SnSi3C2Ge2 [Amm2]
functional: DFT-PBEsol
volume: 16.3 Å³ per atom

Ge3ZrSn2O9 [P-3m1]
functional: DFT-PBE
volume: 14.2 Å³ per atom

Li (lithium metal) [Im-3m]
functional: PET-OMAD-S (machine-learned potential)
volume: 20.2 Å³ per atom
experimental value: volume 21.61 Å³/atom (293 K, diffraction)

ordered Mg0.5Hg0.5Cl2 [P-4m2], at a pressure of 4 GPa
functional: r²SCAN+D4
volume: 22.1 Å³ per atom